Calculated properties

compound; space group; functional; result; expt.
orthorhombic CsPbI2Br; Pnma, #62; HSE06+D3; "a 8.898 angstrom; b lattice parameter 11.510 angstrom; unit-cell edge length c 8.435 angstrom"; -
CaCu5-type lanthanum pentanickel; -; vdW-DF2; "a 5.150 angstrom; unit-cell edge length c 4.088 angstrom"; a = 5.014 Å
AlSb; F-43m; GGA-PBE; a 6.226 angstrom; a = 6.14 Å (cubic)
1T-TiTe2; P-3m1; r²SCAN+D4; "a 3.786 angstrom; unit-cell edge length c 6.691 angstrom"; a = 3.757 Å (CdI2 type)
orthorhombic NaAsSe2; Pbca, #61; r²SCAN+rVV10; "a 5.810 angstrom; b lattice parameter 24.042 angstrom; unit-cell edge length c 11.817 angstrom"; a = 5.83, b = 24.27, c = 11.82 Å (diffraction, on the paper's own axes)
monazite-type lanthanum vanadate; -; r²SCAN0; "a 6.695 angstrom; b lattice parameter 7.253 angstrom; unit-cell edge length c 8.367 angstrom; lattice angle β 125.76 degrees"; b = 7.276, c = 6.724 Å (monoclinic monazite, 300 K, P21/n setting, powder XRD, on the paper's own axes)
Fe3Al2Si4; Cmcm; rVV10; "a 3.663 angstrom; b lattice parameter 12.275 angstrom; unit-cell edge length c 10.123 angstrom"; a = 3.669, b = 12.385, c = 10.147 Å (293 K, diffraction, on the paper's own axes)
rhombohedral triniobium octabromide; R-3m, #166; BEEF-vdW; "a 7.209 angstrom; unit-cell edge length c 41.463 angstrom"; a = 7.08, c = 38.975 Å (β)
cubic CoSe2; Pa-3; optB88-vdW; a 5.858 angstrom; a = 5.85 Å (C2 (pyrite type))
ZrIrSn; P-62c; LDA; "a 7.266 angstrom; unit-cell edge length c 7.247 angstrom"; a = 7.321, c = 7.322 Å (single crystal, single-crystal X-ray diffraction)
monoclinic BGSe; Pc, #7; GGA-PBE; "a 7.761 angstrom; b lattice parameter 6.672 angstrom; unit-cell edge length c 15.063 angstrom; lattice angle β 120.88 degrees"; a = 7.625, b = 6.511, c = 14.702 Å (X-ray diffraction, on the paper's own axes)
eulytine (bismuth orthosilicate); -; LDA; a 10.153 angstrom; a = 10.3 Å (eulytite, neutron diffraction)